We ran HSE06 on BiMgInCl6 (space group P-31c, trigonal) and found that its computed energy band gap is 3.59 eV. When Zr4FeIr (space group I422, tetragonal) is calculated with r2SCAN, the computed energy band gap is 0.00 eV. We ran HSE06 on NaFe3Al6Si6O21(BO3)3F (space group R3m, rhombohedral) and found that its computed energy band gap is 3.87 eV. When Li4Ga3Si3O12Cl sodalite is calculated with HSE06, the computed energy band gap is 6.25 eV. When ScFeRh2 (space group P4/mmm, tetragonal) is calculated with r2SCAN, the computed energy band gap is 0.00 eV. When BaIn2Te2Se2 (space group Cccm, orthorhombic) is calculated with HSE06, the computed energy band gap is 2.31 eV. When CuTaO3 (space group Pnma) is calculated with HSE06, the computed energy band gap is 2.15 eV. Measurements on CuTaO3 (R-3c) find a band gap of 2.23 eV (powder, diffuse reflectance). When Al2VF9 (space group P-3m1) is calculated with HSE06, the computed energy band gap is 3.58 eV.